First-principles data

formula  space group  system  theory  remark  result  experiment
lutetium fluoride  #221  -  PBEsol  -  lowest optical phonon at the zone centre (negative if imaginary) 94.82 cm⁻¹; mean electronic relative permittivity 2.032; long-wavelength refractive index (mean over directions) 1.425; birefringence (extraordinary less ordinary index) 0.000  LuF3 (Pnma): electronic permittivity 2.529 (along a, 295 K, polarized infrared reflectance), refractive index 1.525 (at 589 nm)
Pb4As2O  #107  -  PBEsol  -  lowest optical phonon at the zone centre (negative if imaginary) -49.23 cm⁻¹  -
La4Zn4InGa3  #6  -  PET-OMat-S (machine-learned potential)  -  lowest optical phonon at the zone centre (negative if imaginary) 57.71 cm⁻¹  -
Hf3Pt2NiSi3  #44  -  PET-OMat-S (machine-learned potential)  -  lowest optical phonon at the zone centre (negative if imaginary) 87.44 cm⁻¹  -
Na2NbVS4  #187  -  PBEsol  -  lowest optical phonon at the zone centre (negative if imaginary) 57.75 cm⁻¹  -
LiIn5S4Se4  #111  -  SevenNet-0 (machine-learned potential)  -  lowest optical phonon at the zone centre (negative if imaginary) 36.53 cm⁻¹  -
SrGaSiH  #156  +2.4% biaxial strain in the (10-10) plane  HSE06  -  lowest optical phonon at the zone centre (negative if imaginary) 115.6 cm⁻¹  -
CuCoGe  P-62m  -  PBEsol  -  lowest optical phonon at the zone centre (negative if imaginary) 123.2 cm⁻¹  -
hexagonal SrNiO3  P63/mmc  -  PET-OMat-S+D3(BJ) (machine-learned potential)  -  lowest optical phonon at the zone centre (negative if imaginary) -37.76 cm⁻¹  -
Nd2S2Te  #139  -  PET-OMat-S (machine-learned potential)  -  lowest optical phonon at the zone centre (negative if imaginary) -42.91 cm⁻¹  -
CoPtAg2Al4  #99  -  r2SCAN  -  lowest optical phonon at the zone centre (negative if imaginary) 51.01 cm⁻¹  -
Sc2BC2  I4/mmm  +1.5% biaxial strain in the (001) plane, other dimensions held  MACE-MPA-0 (machine-learned potential)  -  lowest optical phonon at the zone centre (negative if imaginary) 194.7 cm⁻¹  -
CoNi2Ag3In6  #6  -  SevenNet-0 (machine-learned potential)  -  lowest optical phonon at the zone centre (negative if imaginary) 27.04 cm⁻¹  -
Rb3CrH6  #225  -  r2SCAN  -  lowest optical phonon at the zone centre (negative if imaginary) 70.52 cm⁻¹  -
In6S2Te7  #12  -  PET-MAD-S 1.6 (machine-learned potential)  -  lowest optical phonon at the zone centre (negative if imaginary) -46.02 cm⁻¹  -
Ta2Nb3Ti2  #166  -  PET-OMat-S (machine-learned potential)  -  lowest optical phonon at the zone centre (negative if imaginary) 56.33 cm⁻¹  -
Sr2SbTaO6  R-3  at 6 GPa  r2SCAN  -  lowest optical phonon at the zone centre (negative if imaginary) -109.4 cm⁻¹  -
Mn4AgC2As  #187  -  PBEsol  -  lowest optical phonon at the zone centre (negative if imaginary) 75.54 cm⁻¹  -
Al8Pb  #139  -  PBEsol  -  lowest optical phonon at the zone centre (negative if imaginary) 48.75 cm⁻¹  -
RbLiGeF6  #149  -  PBEsol+D3  -  lowest optical phonon at the zone centre (negative if imaginary) 62.62 cm⁻¹  -
BaAlCuTe2Se  #36  -  PET-OMat-S (machine-learned potential)  -  lowest optical phonon at the zone centre (negative if imaginary) 29.02 cm⁻¹  -
C3H6N8  #2  at 1 GPa  PET-OMAD-S+D3(BJ) (machine-learned potential)  -  lowest optical phonon at the zone centre (negative if imaginary) 57.70 cm⁻¹  -
Mn3ZnGe2  #191  -  SevenNet-0 (machine-learned potential)  -  lowest optical phonon at the zone centre (negative if imaginary) -74.93 cm⁻¹  -
Tl2WBr6  #225  -  PET-OMat-S (machine-learned potential)  -  lowest optical phonon at the zone centre (negative if imaginary) -31.08 cm⁻¹  -
RbKLiP  P63mc  -  PBEsol  -  lowest optical phonon at the zone centre (negative if imaginary) 30.10 cm⁻¹  -
Y2CoCu  #123  -  HSE06  not the ground state; doubtful  lowest optical phonon at the zone centre (negative if imaginary) 96.18 cm⁻¹  -
Ni4FeAl5  #123  -  MACE-MPA-0 (machine-learned potential)  -  lowest optical phonon at the zone centre (negative if imaginary) 94.64 cm⁻¹  -
La3RuSi  Pm-3m  -  PET-OMAD-S (machine-learned potential)  -  lowest optical phonon at the zone centre (negative if imaginary) -82.41 cm⁻¹  -
high-temperature La2WO6  -  -  r2SCAN  -  lowest optical phonon at the zone centre (negative if imaginary) 42.36 cm⁻¹; mean electronic relative permittivity 4.312; long-wavelength refractive index (mean over directions) 2.077  -
TaNbCo3Ni3  #38  -  PBEsol  -  lowest optical phonon at the zone centre (negative if imaginary) 115.7 cm⁻¹  -
RuCoPbO6  P312  -  PET-OMat-S (machine-learned potential)  -  lowest optical phonon at the zone centre (negative if imaginary) 84.69 cm⁻¹  -
Y4Ge2SeS  R3m  -  SevenNet-0 (machine-learned potential)  -  lowest optical phonon at the zone centre (negative if imaginary) 29.46 cm⁻¹  -